First-principles data

1. Ca3LaTaAl3O12 [Amm2]: r²SCAN (remark: doubtful: it includes the strain energy of another functional's geometry) ΔE_f -3.30 eV atom⁻¹
2. Li4Au2AgAl [R-3m]: PBE (remark: doubtful: it includes the strain energy of another functional's geometry) ΔE_f -0.38 eV atom⁻¹
3. LiFe6Ge3Si [R3m]: MACE-MPA-0 (machine-learned potential) ΔE_f -0.19 eV atom⁻¹
4. FeNiBr4 [C2/m]: vdW-DF-cx (remark: doubtful: it includes the strain energy of another functional's geometry) ΔE_f -0.70 eV atom⁻¹
5. Fe5Co2 [C2/m]: MACE-MPA-0 (machine-learned potential) ΔE_f -0.02 eV atom⁻¹
6. lead(II) titanate [Amm2]: MACE-MPA-0 (machine-learned potential) ΔE_f -2.46 eV atom⁻¹ [observed: PbTiO3 (P4mm): formation enthalpy = -1194 kJ/mol (298 K, Kubaschewski's thermochemical tables)]
7. InSb3STe2Se3 [Cm]: PBE+D3(BJ) ΔE_f -0.21 eV atom⁻¹
8. B3P2Sb [Cmc21]: PBEsol ΔE_f -0.06 eV atom⁻¹
9. Zn5Sn [R32]: LDA ΔE_f 0.20 eV atom⁻¹
10. Mn3Ru3In2C2 [P-4m2]: RPBE (remark: doubtful: it includes the strain energy of another functional's geometry) ΔE_f 0.06 eV atom⁻¹
11. CaZn5O6 [Cm]: PBE ΔE_f -1.65 eV atom⁻¹
12. Cu2BiBr [P-6m2]: PET-OMat-S (machine-learned potential) ΔE_f 0.09 eV atom⁻¹